Simulation summary

Within HSE06 hybrid DFT, KTiTe$_{2}$ in R3m (remark: without LO-TO splitting) is found to have a maximum zone-center phonon frequency (no LO-TO splitting) of 252 cm-1.

NiPd$_{5}$Si$_{3}$ in I$\bar{4}$m2 was studied in DFT (PBEsol) (remark: without LO-TO splitting), where its maximum zone-center phonon frequency (no LO-TO splitting) equals 364 cm-1.

ordered Sc$_{2}$Te$_{0.25}$Se$_{0.75}$ in I4mm was studied in MACE-MPA-0 (machine-learned potential) (remark: without LO-TO splitting), where its maximum zone-center phonon frequency (no LO-TO splitting) equals 214 cm-1.

Within r2SCAN meta-GGA, beta-BBO (BaB$_{2}$O$_{4}$) (+2% uniaxial strain parallel to [0001]) (remark: without LO-TO splitting) is found to have a maximum zone-center phonon frequency (no LO-TO splitting) of 1547 cm-1.

TiNbNi$_{2}$Cu in Ama2 was studied in MACE-MPA-0 (machine-learned potential) (remark: without LO-TO splitting), where its maximum zone-center phonon frequency (no LO-TO splitting) equals 268 cm-1.

Zr4N2O5 in I4cm was studied in r2SCAN meta-GGA (remark: without LO-TO splitting), where its maximum zone-center phonon frequency (no LO-TO splitting) equals 762 cm-1.

Within MEAM (force field), CrFeNi$_{6}$ in P4/mmm (remark: without LO-TO splitting) is found to have a maximum zone-center phonon frequency (no LO-TO splitting) of 291 cm-1.

Be4MgTe5 in I-4m2 was studied in GFN1-xTB (tight binding) (remark: without LO-TO splitting), where its maximum zone-center phonon frequency (no LO-TO splitting) equals 647 cm-1.

Within MACE-MPA-0 (machine-learned potential), PdAg2Se in Cmcm (remark: without LO-TO splitting) is found to have a maximum zone-center phonon frequency (no LO-TO splitting) of 224 cm-1.

YAgSe2 in R-3m was studied in rVV10 (remark: without LO-TO splitting), where its maximum zone-center phonon frequency (no LO-TO splitting) equals 174 cm-1.

Within DFT (PBEsol), CsPbSiO$_{3}$F in P$\bar{6}$m2 (remark: without LO-TO splitting) is found to have a maximum zone-center phonon frequency (no LO-TO splitting) of 1106 cm-1.

Within HSE06+D3, CO$_{2}$ in P4$_{2}$/mnm (1.5 GPa) (remark: without LO-TO splitting) is found to have a maximum zone-center phonon frequency (no LO-TO splitting) of 2435 cm-1. In the lab, CO2 (alpha-CO2 (cubic), Pa-3) shows a highest zone-centre phonon of 2344 cm⁻¹ (film, 65 K, infrared transmission spectroscopy).

In3Al5As3Sb5 in R3m was studied in PET-OMat-S (machine-learned potential) (remark: without LO-TO splitting), where its maximum zone-center phonon frequency (no LO-TO splitting) equals 345 cm-1.

Within r²SCAN+D3(BJ), C$_{12}$H$_{16}$Cl$_{2}$CuN$_{4}$O$_{8}$ in P$\bar{1}$ (remark: without LO-TO splitting) is found to have a maximum zone-center phonon frequency (no LO-TO splitting) of 3502 cm-1.

Within MACE-MPA-0 (machine-learned potential), MgV3Fe8 in R3m (remark: without LO-TO splitting) is found to have a maximum zone-center phonon frequency (no LO-TO splitting) of 334 cm-1.

zinc-blende ZnSe in F-43m was studied in DFT (PBEsol) (remark: without LO-TO splitting), where its maximum zone-center phonon frequency (no LO-TO splitting) equals 210 cm-1. In experiments on it, the highest zone-centre phonon is 205 cm⁻¹ (zinc blende, powder, 300 K, Raman scattering).

MoMnFeGa in F$\bar{4}$3m was studied in PET-OMat-S (machine-learned potential) (remark: without LO-TO splitting), where its maximum zone-center phonon frequency (no LO-TO splitting) equals 282 cm-1.

RbKAgAs in P2$_{1}$/m was studied in PET-OMat-S (machine-learned potential) (remark: without LO-TO splitting), where its maximum zone-center phonon frequency (no LO-TO splitting) equals 205 cm-1.

Within DFT (PBEsol), ZrTi2S in Cmcm (remark: without LO-TO splitting) is found to have a maximum zone-center phonon frequency (no LO-TO splitting) of 362 cm-1.

MnAg$_{2}$Sn in Fm$\bar{3}$m was studied in DFT (PBEsol) (remark: without LO-TO splitting), where its maximum zone-center phonon frequency (no LO-TO splitting) equals 148 cm-1.

Within DFT (PBEsol), NiMo$_{8}$ in I4/mmm (remark: without LO-TO splitting) is found to have a maximum zone-center phonon frequency (no LO-TO splitting) of 246 cm-1.

C5H8NO3PS in P21/c (at 4.5 GPa) was studied in rVV10 (remark: without LO-TO splitting), where its maximum zone-center phonon frequency (no LO-TO splitting) equals 3174 cm-1.

C10H6S2 in P-1 (at 4 GPa) was studied in rVV10 (remark: without LO-TO splitting), where its maximum zone-center phonon frequency (no LO-TO splitting) equals 3208 cm-1.

Within MACE-MPA-0 (machine-learned potential), Cu$_{2}$ScInS$_{4}$ in P222$_{1}$ (remark: without LO-TO splitting) is found to have a maximum zone-center phonon frequency (no LO-TO splitting) of 338 cm-1.